First-principles data

Compound & Space group & System & Functional & Remark & V/N [Å³/atom] & experimental value \\
\hline
layered Li2MnO3 & - & +1.5% strain applied along the [100] axis & MACE-MPA-0 (machine-learned potential) & not the ground state & 9 & unstrained Li2MnO3 (C2/m): volume 8.24 Å³/atom (diffraction) \\
ordered Hf0.75Zr0.25O2 & P-4m2, #115 & - & MACE-MPA-0 (machine-learned potential) & - & 11 & - \\
tetragonal SrSnO3 & I4/mcm & +2.25% uniaxial strain along [001] & rigid-ion Morse (force field) & - & 14 & unstrained SrSnO3 (Pnma): volume 13.07 Å³/atom (diffraction) \\
copper magnesium tin sulfide & I-4, #82 & - & PET-OMat-S (machine-learned potential) & - & 21 & - \\
PbVS3 & Pm-3m & - & GGA-PBE & - & 20 & - \\
NbSi5C6 & P3m1 & -1.6% biaxial strain in the (0001) plane & GFN1-xTB (tight binding) & - & 11 & - \\
Hf2 Li6 O7 & C2/c, #15 & biaxial ε_∥ = +3%, (001) plane & GGA-PBE & - & 11 & - \\
HgZnSTe & P3m1 & - & Stillinger-Weber (force field) & - & 26 & - \\